## PbCdSTe (11-20) (space group No. 160), film 6.4 angstroms in thickness
PBEsol results
IP: 5.09 eV

## LiAg (10-10) (space group No. 166), film 5.1 angstroms in thickness
PET-OMAD-S (machine-learned potential) results
surface energy γ: 0.83 J/m2

## ordered Ga0.75In0.25N (010) (space group No. 8), film 5.0 angstroms in thickness
PBE results
electron affinity (EA): 4.61 eV

## AlGa3Sb4 (space group P-43m)
PBE results
AlSb–GaSb mixing energy (F-43m endmembers as reference): 3.261 meV/atom

## α-GeSe (space group No. 62), two-dimensional structure, 3 ML
HSE06@PBE results
IP: 4.82 eV
experimental value: GeSe (orthorhombic (GeS-type, Pnma)): ionisation energy 5.47 eV (photoemission)

## Heusler Ru2FeSn (110), film 6.5 angstroms in thickness
PBEsol results
net magnetic moment μ: 0.88 μB/atom

## Mo3WO12 (space group Im-3m)
RPBE results
remark: doubtful: it includes the strain energy of another functional's geometry
formation energy per atom: -1.79 eV/atom

## TaW2Si6 (space group No. 12), neutral Si vacancy defect (next to 5 Si, 3 Ta and 2 W), relative to the pure elements, supercell of 27 atoms
MACE-MPA-0 (machine-learned potential) results
E_f: 2.03 eV

## CdSnSb2 (11-20) (space group No. 160), film 9.4 angstroms in thickness
PET-OMat-S (machine-learned potential) results
surface energy γ: 0.31 J/m2

## Sn3SSe2 (10-10) (space group No. 164), film 10.8 angstroms in thickness
PBEsol results
IP: 4.54 eV

## B2 NiAl, substitutional Si impurity at the Al site, 1 of 16 replaced
PBE results
energy of substitution: 0.41 eV

## InGa2Al2P2As3 (space group No. 6)
PBEsol results
harmonic mean of the directional hole effective masses: 0.179 mₑ
Ga3Al2P2As3–In3Al2P2As3 mixing energy (Cm endmembers as reference): 2.479 meV/atom

## Na5C3N6 (space group No. 229), neutral N antisite on the C site, relative to the pure elements, supercell of 28 atoms
PBE results
E_f: -0.25 eV

## YbC6 (space group P63/mmc), neutral C vacancy, 56-atom cell
RPBE results
average DOS within approximately ±0.4 eV of the Fermi level: 0.205 states/eV per atom

## Ti2Ag (space group No. 139)
LDA results
average DOS within approximately ±0.4 eV of the Fermi level: 0.783 states/eV per atom

## CdCaAsCl (space group No. 187)
HSE06 results
computed VBM–CBM gap: 0.65 eV